Q: What does SevenNet-l3i5+D3(BJ) (machine-learned potential) give for ordered Rb0.6Na0.4I [Immm]?
A: The VRH shear modulus G is 6.56 GPa, the Young's modulus (Voigt–Reuss–Hill average) is 17.10 GPa, the ν_VRH is 0.304, the longitudinal wave velocity of the polycrystalline aggregate is 2.454 km/s, the vt (polycrystal) is 1.302 km/s and the θD from the mean sound velocity is 126.4 K.

Q: What does r²SCAN give for the calcium rhodium gold nitride Ca2RhAuN [P4/mmm]?
A: The phonon-limited in-plane resistivity ρab at 300 K is 26.12 μΩ cm, the ρph(300 K) along c is 3.015 μΩ cm, the electron-phonon coupling constant λ is 0.178 and the electron mean free path at 300 K is 19.16 nm.

Task: estimate the PBEsol+D3(BJ) result for MgAl2Te4 [I-4].
Answer: average electron effective mass 0.21 mₑ

Task: estimate the PET-OMat-S (machine-learned potential) result for the aluminum nitride AlN (under uniaxial strain of +0.5% in the [0001] direction).
Answer: mean atomic volume 10.7 Å³ per atom
As measured, unstrained AlN (P63mc) has a volume of 10.43 Å³/atom (diffraction).

Task: estimate the r²SCAN result for Ba3Mg3SbAs2H3 [R3].
Answer: lowest zone-centre optic mode frequency (negative when imaginary) 68.82 1/cm, mean clamped-ion dielectric constant 7.385, direction-averaged n(0) 2.717 and optical anisotropy Δn (ne − no) -0.116

Q: What does SCAN0 give for Zn3Pb3Te5Se [Cm]?
A: The calculated minimum vertical band gap is 1.740 eV.

Task: estimate the LDA result for AlNiPtCo2Si [I212121].
Answer: D(E) averaged from about 0.4 eV below to about 0.4 eV above EF 0.963 states/eV per atom

Q: What does HSE06 give for the calcium iron silicide CaFe2Si2 [I4/mmm] (under uniaxial strain of +1% in the [100] direction) (remark: doubtful; without LO-TO splitting)?
A: The maximum zone-center phonon frequency (no LO-TO splitting) is 371 1/cm.

Q: What does PBEsol give for RbKCa2As2 [P4mm]?
A: The lowest zone-centre optic mode frequency (negative when imaginary) is 46.58 1/cm, the mean clamped-ion dielectric constant is 5.970, the directionally averaged lattice thermal conductivity κL at 300 K is 1.091 W m-1 K-1, the lattice thermal conductivity κ⊥ (normal to c) at 300 K is 1.327 W m-1 K-1, the lattice thermal conductivity κL along c at 300 K is 0.618 W m-1 K-1 and the directionally averaged lattice thermal conductivity at 300 K without isotope scattering is 1.101 W m-1 K-1.

Q: What does PBEsol give for MgGe2O5 [Cmcm] (remark: doubtful)?
A: The harmonic mean of the directional hole effective masses is 2.150 mₑ.

Task: estimate the HSE12s result for MgZr2Ta [Cmmm] (remark: doubtful: it relaxed to a cell whose proportions differ from the given one's by over 8%).
Answer: mean atomic volume 22.2 Å³ per atom

Q: What does HSE06 give for Nb2Hf2CN2 [Imm2]?
A: The B0 is 256 GPa.